Calculated properties

Within PBE, cubic Mg2Ge (under 1 GPa) (remark: doubtful: the gap is so narrow that the bands may be crossed or inverted) is found to have a calculated smallest direct gap of 1.063 eV. In experiments on Mg2Ge (Fm-3m) at ambient pressure, the smallest direct gap is 1.64 eV.

Within PET-MAD-S 1.6 (machine-learned potential), CaIn2Si2 [P4mm] (+1% biaxial strain in the (001) plane) is found to have an energy relative to the unstrained cell of 1.465 meV/atom and a mean in-plane stress, positive in tension of 0.816 GPa.

Within PBE+U, Ag2NiV3O8 [R-3m] is found to have a formation energy of -1.8 eV/atom.

SrMnTiSe4 [Imma] was studied in PET-OMat-S (machine-learned potential), where its volume equals 26 Å³/atom.

Within PBEsol, TiPdAgIn [F-43m] is found to have a density of states within about 0.2 eV of the Fermi level of 0.599 states/eV per atom and a mean Fermi velocity of 3.140 10⁵ m/s.

Sn2Si3C5 [Cm] was studied in PBE, where its mean electron effective mass equals 0.30 m_e.

Cd5MgS5Se [P3m1] (at 0.5 GPa) was studied in SevenNet-0+D3(BJ) (machine-learned potential), where its volume equals 25 Å³/atom.

V4AlTe8 [F-43m] was studied in PBE, where its volume equals 26 Å³/atom.

Within rev-vdW-DF2, Si2CSn [R3m] (at 2 GPa) is found to have a change in volume of -3.064 %.

Within PW91, PtNiAgCu5 [Pmm2] ([001] axis strained uniaxially by -0.75%) is found to have a density of states within about 0.2 eV of the Fermi level of 0.467 states/eV per atom.

Within PBEsol, Pb2SrP2O8 [R-3m] (on the lattice of Ba2SrP2O8) is found to have a mean distance to the nearest neighbour of 1.753 Å and a mean distance from the Pb site to its 10 nearest neighbours of 2.822 Å.

HfGe2SiO8 [Pmmm] (on the lattice of HfSn2SiO8) was studied in r2SCAN, where its calculated smallest direct gap equals 1.095 eV.

Within LDA, CuPt-ordered InGaP2 (biaxially strained by +3% in the (0001) plane, cell otherwise fixed) is found to have a mean electron effective mass of 0.06 m_e. As measured, InGaP2 (partially ordered, R3m) has an electron mass of 0.08 m_e (film, from linear shift of interface free-electron to acceptor line in GaAs/InGaP2 heterostructure, magneto-photoluminescence).

Within r2SCAN+rVV10, Mo2SSe3 [P-3m1] (+1.5% biaxial strain in the (0001) plane, other dimensions held) is found to have a calculated band gap of 0.6 eV.

Within r2SCAN, GaAlAsP [Cm] ([100] axis strained uniaxially by -1.5%) is found to have a volume of 21 Å³/atom.

ErAl2 [Fd-3m] was studied in WC, where its net magnetic moment equals 0.8 μB/atom. Experiment gives it a net moment of 2.57 μB/atom (in a field of 7 T along [111], at 2 K, by dc magnetometry, on a single crystal).

Within revPBE, Cu3Au [Pm-3m] (constrained to the Ag3Au lattice) (remark: doubtful) is found to have a mean Fermi velocity of 8.159 10⁵ m/s.

An ultrathin sheet of CrGaS2Cl2 was studied in RPBE (remark: doubtful), where its electron affinity equals 6.1 eV.

Within GFN1-xTB (tight binding), NiAs-type AlP is found to have a shear modulus (Hill average) of 22.28 GPa, a Young's modulus (Hill average) of 61.46 GPa, an energy relative to the wurtzite structure of 203.0 meV/atom, a Poisson's ratio (Hill average) of 0.379, a longitudinal speed of sound in a polycrystal of 6.463 km/s and a transverse speed of sound in a polycrystal of 2.850 km/s.

Within PBEsol, VMoN2 [Pmm2] is found to have a density of states within about 0.2 eV of the Fermi level of 0.471 states/eV per atom and a mean Fermi velocity of 3.914 10⁵ m/s.

L10 CoNi was studied in PBEsol, where its net magnetic moment equals 1.2 μB/atom. When CoNi (alloy, Fm-3m) is measured, the saturation moment per atom is 1.235 μB (magnetic induction).

ZrTi4N5 [R-3m] ([0001] axis strained uniaxially by +2%) was studied in PBEsol, where its volume equals 10 Å³/atom.

Ba2TiTaO6 [P4/mmm] was studied in PBE, where its density of states within about 0.2 eV of the Fermi level equals 0.237 states/eV per atom, its shear modulus (Hill average) equals 101.1 GPa, its Young's modulus (Hill average) equals 251.6 GPa, its elastic constant C11 equals 317.8 GPa, its elastic constant C12 equals 97.34 GPa and its elastic constant C13 equals 92.35 GPa.

NaBiF4 [R-3m] was studied in r2SCAN, where its formation energy equals -2.7 eV/atom.